With DFT-PBE, we obtain for alpha′-NaV2O5 (started as Pmmn) (remark: doubtful: it includes the strain energy of another functional's geometry) an energy relative to the Cmcm structure of -19.37 meV/atom.
With optB88-vdW, we obtain for RhCu2Al6 (space group C2/m, #12) (at 15 GPa) a volume of 15.1 Å³/atom.
Calculations on FeCoC2 (space group Pmc21) (on the lattice of FeCoB2) with vdW-DF-cx yield a density of states within about 0.2 eV of the Fermi level of 0.603 states/eV per atom, a spin polarisation near the Fermi level of 24.45 % and a largest spin moment on one atom of 0.237 μB.
As measured, Fe2O3 (R-3c) has a volume of 10.06 Å³/atom (diffraction). With DFT-PBE, we obtain for alpha-Fe2O3 a volume of 10.2 Å³/atom.
With GW (G₀W₀@PBE), we obtain for antifluorite K2Te (+3.6% shear strain between [001] and [110]) a calculated smallest direct gap of 3.640 eV.
Calculations on a 2D slab of TaMoS4 (+3% biaxial strain in its plane) with PET-OMat-S (machine-learned potential) yield an energy relative to the unstrained cell of 23.62 meV/atom and a mean in-plane stress, positive in tension of 3.848 N/m.
With DFT-PBEsol, we obtain for ordered Sn0.2Si0.8C (space group I-4m2, #119) (+1.5% biaxial strain in the (100) plane) a volume of 11.6 Å³/atom.
Calculations on CsCdBr3 (space group P6_3/mmc, #194) with DFT-r2SCAN (remark: doubtful) yield a hole mass (harmonic mean over directions) of 0.967 m_e.